First-principles data

FeCo₁₀Ni in #25 by OFR2 -> magnetic moment per atom 1.61 μB/atom
Ni2SiO4 in Fd-3m, at 10 GPa by PBEsol -> magnetic moment per atom 0.57 μB/atom
CrRh₂Pb in #139 by optB88-vdW -> magnetic moment per atom 0.00 μB/atom
Sc₂MnCdC in #123 by HSE12s -> magnetic moment per atom 0.00 μB/atom
Fe3PtPd2Ni2 in Amm2, +1% biaxial strain in the (010) plane by r2SCAN -> magnetic moment per atom 1.46 μB/atom
quaternary Heusler MnFeCoGa, (001) in-plane biaxial strain of -0.75% by PBEsol -> magnetic moment per atom 0.76 μB/atom; vs lab value: unstrained MnFeCoGa (F-43m): saturation moment per atom = 0.8 μB (5 K, SQUID magnetometry)
chromium(III) chloride in #221 by PBEsol (remark: not the ground state) -> magnetic moment per atom 0.75 μB/atom; vs lab value: CrCl3 (rhombohedral low-temperature phase, R-3): saturation moment per atom = 0.75 μB (in a saturating field, 2 K, magnetization)
MnIrZn4 in C2/m, +0.5% uniaxial strain along [100] by PBEsol -> magnetic moment per atom 0.00 μB/atom
Zr₂VS₄Se₂ in #156 by optPBE-vdW -> magnetic moment per atom 0.10 μB/atom
SrFeAlSe4 in P4/nbm by PBEsol -> magnetic moment per atom 0.69 μB/atom
NiAg in #51, AFM, alternating (010) planes by r2SCAN -> magnetic moment per atom 0.00 μB/atom
Mn₂Au₄Ni₃ in #12 by PBEsol -> magnetic moment per atom 0.96 μB/atom